Computed values

Crystal & Space group & Functional & Remark & Average volume per atom [Å^3/atom] & observed \\
\hline
orthorhombic IrGa₂ & Immm & DFT (r2SCAN) & - & 14.3 & IrGa2 (Cmcm): volume 15.32 Å³/atom (diffraction) \\
orthorhombic HfTiCN & Pmma & OFR2 & - & 11.0 & - \\
orthorhombic La₂Pt₃Si & Pmm2 & DFT (PBEsol) & - & 21.6 & - \\
Ag3BiS4 & I-42m & SevenNet-0 (machine-learned potential) & doubtful: it relaxed to a cell whose proportions differ from the given one's by over 8% & 25.4 & - \\
tetragonal TaCo₂Cu & P4/mmm & SCAN & - & 11.9 & - \\
tetragonal SrLa₂Te₂F₄ & I4/mmm & vdW-DF2 & - & 22.9 & - \\
tetragonal VTa₂Mo & P4/mmm & DFT (PBEsol) & - & 15.8 & - \\
monoclinic NaLiCd₃O₄ & Cm & hybrid DFT (HSE06) & - & 14.2 & - \\